First-principles data

Q: What does PBE+U give for CsRb2V3O6 [P1]?
A: The atomic volume is 19.2 Å^3/atom.

Task: estimate the LDA result for GaBAl₂N₄ [P3m1, trigonal].
Answer: orientationally averaged effective hole mass (harmonic average) 0.707 m_e

Task: estimate the PBE result for MgZn₂O₃ [P6₃mc, hexagonal].
Answer: volumetric mass density 4.560 g/cm^3, mean nearest-neighbour (NN) spacing 1.998 Å, a 3.294 Å and lattice parameter c 15.73 Å

Task: estimate the PBE result for AgAl₅Se₈ [F-43m, cubic] (-4.5% biaxial strain in the (001) plane, other dimensions held).
Answer: electron effective mass m* 0.14 m_e

Task: estimate the r2SCAN+D4 result for BaCu [P6₃/mmc, hexagonal].
Answer: electronic density of states near the Fermi level (within about 0.2 eV) 0.644 states/eV per atom

Task: estimate the optB88-vdW result for Cu3Au-type TiPt₃ (remark: doubtful).
Answer: electronic density of states near the Fermi level (within about 0.2 eV) 0.467 states/eV per atom and average Fermi velocity 2.309 10⁵ m/s

Task: estimate the rigid-ion Morse (force field) result for Ba₂ZrTiO₆ [Amm2, orthorhombic] (+0.5% uniaxial strain along [100]) (remark: doubtful).
Answer: energy difference ΔE with respect to the unstrained lattice 0.268 meV per atom and σ (uniaxial, tension positive) 1.221 GPa

Task: estimate the PBEsol result for TlCu₇O₄ [C2/m, monoclinic].
Answer: average distance from the Tl site to its 2 nearest neighbors 2.668 Å

Q: What does WC give for a sheet of Hf3S4Se2 (+1.5% biaxial strain in its plane) (remark: doubtful)?
A: The CBM depth below vacuum is 4.91 eV.

Task: estimate the HSE06@PBE result for Mg₃Cd₂ZnSe₆ [P1, triclinic] (Cm order with 50% unlike pairs).
Answer: calculated VBM–CBM gap 2.44 eV

Q: What does PBE give for Ba₂NdIn [Fm-3m, cubic]?
A: The magnetic moment per atom is 1.10 μB per atom.

Task: estimate the EAM (force field) result for TiCoAgAl [P4mm, tetragonal] (remark: doubtful: it relaxed to a cell whose proportions differ from the given one's by over 8%; without LO-TO splitting).
Answer: highest Γ-point phonon frequency 277 cm^-1

Q: What does PBE give for Ni4SiGe3 [Pm] (+3% biaxial strain in the (010) plane, other dimensions held)?
A: The calculated VBM–CBM gap is 0.00 eV.

Q: What does rigid-ion Morse (force field) give for MgTiO₃ [I4/mcm, tetragonal]?
A: The highest phonon frequency at q = 0 for the cell used in the calculation is 944.6 cm^-1.

Q: What does HSE03 give for marcasite-type RuSb₂?
A: The calculated VBM–CBM gap is 0.40 eV.
Experiment gives RuSb2 (Pnnm) a band gap of 0.29 eV (marcasite, single crystal, electrical resistivity).

Task: estimate the r2SCAN result for a nanosheet of SnS₂ (+4.5% biaxial strain in its plane).
Answer: mean nearest-neighbour (NN) spacing 2.622 Å, distance between the outermost atomic planes 2.809 Å, shortest Sn–neighbor distance in the first coordination shell 2.622 Å and d_max from Sn to its first coordination shell 2.622 Å